Simulation summary

scheelite lutetium vanadate by HSE -> computed E_gap 4.30 eV [lab value: LuVO4 (I41/amd): band gap = 3.76 eV (optical absorption)]
Sc4IrCu2In(11-20) surface (R-3m, No. 166), film thickness 9.3 Å by HSE -> computed E_gap 0.00 eV
In3GaAl2P3Sb2As (R3, No. 146) by HSE -> computed E_gap 0.29 eV
Al2B2N3As(010) surface (Cm, No. 8), film thickness 6.6 Å by HSE -> computed E_gap 1.66 eV
FeCo5Ga4 (P4/mmm), (110) surface, 6.0 Å film by HSE -> computed E_gap 0.00 eV
TaMo3C2N2 (P-6m2), (11-20) surface, 7.2 Å film by HSE -> computed E_gap 0.00 eV
BaRhIn2(001) surface (Cmcm, No. 63), film thickness 12.0 Å by GGA-PBEsol -> computed E_gap 0.00 eV
Nb2Rh(101) surface (I4/mcm, No. 140), film thickness 10.0 Å by HISS -> computed E_gap 0.00 eV
B6Sb (R-3m) by HSE06@PBE -> computed E_gap 2.85 eV
Sc4Ni5Zn (P4/mmm, No. 123) by HSE -> computed E_gap 0.00 eV
Cs2LaAgI6, slab model of the (10-10) surface, about 7 Å thick, with chlorine in place of the outermost iodine by r²SCAN -> computed E_gap 3.32 eV
MgBeC (F-43m) by SG4 -> computed E_gap 0.75 eV